Computed values

| Compound | Symmetry | System | observed | Method | Remark | Result |
|---|---|---|---|---|---|---|
| Mg₅ZnSe₂Te₄ | P3m1, No. 156 | - | - | r2SCAN+SOC | - | mean atomic volume 30.3 Å^3/atom |
| MnGaSn | I4mm | - | - | LAK | - | net spin moment 0.00 μB per atom |
| CdPbSSe | P6̄m2, No. 187 | - | - | HISS+SOC | - | theoretical band gap 1.04 eV |
| HfNiGa | I4mm, No. 107 | - | - | HSE06 | without LO-TO splitting | highest optical phonon frequency at Γ 203 cm⁻¹ |
| dititanium nitride | P3̄m1, No. 164 | - | Ti2N (I41/amd): volume = 12.58 Å³/atom (diffraction) | HSE06 | - | mean atomic volume 12.2 Å^3/atom |
| Na2MgSiS4 | I-42m | - | - | LDA+SOC | - | lowest optical-branch frequency at the BZ center (negative for an imaginary mode) 86.61 cm⁻¹ |
| Ni6In5Sn | R32 | - | - | MACE-MPA-0 (machine-learned potential) | - | B0 85 GPa |
| ordered YOCl₀.₅Br₀.₅ | P4mm, No. 99 | on the lattice of La2O2ClBr | - | HSE06 | - | theoretical band gap 5.51 eV |
| Ba₂SrCu₃O₆ | C2/m, No. 12 | +2.4% biaxial strain in the (100) plane | - | rev-vdW-DF2 | doubtful: the average over energy may be far from the value at the Fermi level itself, and can even change the other way | density of electronic states g(E) within roughly 0.4 eV on either side of the Fermi level 0.338 states/eV per atom |
| MgBe₂N₂ | P3̄m1, No. 164 | - | volume = 7.70 Å³/atom (diffraction) | PET-OMAD-S (machine-learned potential) | - | mean atomic volume 7.6 Å^3/atom |
| Sc₂Se₂Te | Immm, No. 71 | +0.5% biaxial strain in the (100) plane | - | PBEsol | - | theoretical band gap 0.37 eV |
| ordered Ge₀.₂₅Si₀.₇₅ | P4̄m2, No. 115 | +1.6% uniaxial strain along [100] | - | r2SCAN | - | E_strained − E_unstrained 2.613 meV/atom; uniaxial stress (+ tensile, − compressive) 2.592 GPa |
| SrMo₂SiGeC | P4mm, No. 99 | - | - | HSE06 | - | mean atomic volume 16.7 Å^3/atom |
| C49 zirconium disilicide | - | at 9 GPa | ZrSi2 (Cmcm) at ambient pressure: band gap = 0 eV (metallic, no gap) | HSE06 | - | theoretical band gap 0.00 eV |
| V₂NbFe | Fm3̄m, No. 225 | - | - | HISS | - | lowest optical-branch frequency at the BZ center (negative for an imaginary mode) 207.1 cm⁻¹ |
| WTiC₂ | R3̄m, No. 166 | - | - | rev-vdW-DF2 | - | density of electronic states g(E) within roughly 0.2 eV on either side of the Fermi level 0.320 states/eV per atom; average band velocity magnitude at EF 5.934 10⁵ m/s |
| In₃Al₃NP₅ | P3m1, No. 156 | at 4.5 GPa | - | HSE06 | - | theoretical band gap 0.37 eV |
| CaMg₂CdO₄ | Cmmm, No. 65 | - | - | PBEsol | - | mean atomic volume 11.6 Å^3/atom |
| Rh₃In | Pm3̄m, No. 221 | on the lattice of Pt3In | - | WC | - | density of electronic states g(E) within roughly 0.2 eV on either side of the Fermi level 1.312 states/eV per atom; average band velocity magnitude at EF 2.675 10⁵ m/s |
| Ga₂S₂Te | I4₁md, No. 109 | +1.5% biaxial strain in the (110) plane | - | r2SCAN50 | - | theoretical band gap 5.39 eV |
| Sr3Ca3GeO8 | C2/m | -3% biaxial strain in the (001) plane | - | PBEsol | - | lowest optical-branch frequency at the BZ center (negative for an imaginary mode) 73.05 cm⁻¹; ε∞ (isotropic average) 3.707; direction-averaged n(0) 1.925 |
| Lu₃O₄Br | P4/mmm, No. 123 | - | - | HSE06 | - | theoretical direct band gap 2.982 eV |
| AuAgSn4 | P4/mmm | - | - | TM | - | density of electronic states g(E) within roughly 0.4 eV on either side of the Fermi level 0.475 states/eV per atom |
| BiSI | P21/m | - | BiSI (Pnma): smallest direct gap = 1.63 eV (room-temperature photoluminescence peak) | rVV10 | - | theoretical direct band gap 1.495 eV |
| VRuAs | F4̄3m, No. 216 | - | - | PBEsol | - | formation energy per atom -0.35 eV atom⁻¹ |
| InAl₂P₂Sb | P3m1, No. 156 | - | - | PBEsol | - | B0 62 GPa |
| Sr₆SSe₃Te₂ | C2/m, No. 12 | - | - | HSE06 | doubtful: it includes the strain energy of another functional's geometry | formation energy per atom -2.14 eV atom⁻¹ |
| 2H-niobium disulfide | - | +2% uniaxial strain along [11-20] | - | PBEsol+DMFT | - | largest persistent d-electron local moment in the paramagnet 0.254 μ_B; largest instantaneous d-shell moment m_inst 1.692 μ_B; quasiparticle mass enhancement 1.177 |
| Ga5AlN4As2 | P3m1 | - | - | HISS | - | density of electronic states g(E) within roughly 0.4 eV on either side of the Fermi level 0.053 states/eV per atom |
| Ba2ZrSnO6 | Fm-3m | at 4.5 GPa | BaZr0.5Sn0.5O3 (alloy, Pm-3m) at ambient pressure: band gap = 4.2 eV (UV-vis diffuse reflectance at room temperature) | HISS | - | theoretical band gap 7.15 eV |
| manganese disilicide | P6₄22, No. 181 | - | - | WC | - | net spin moment 0.33 μB per atom |
| Sc2SnSiO7 | Cm | - | - | PBEsol | - | static dielectric constant ε0 11.7 |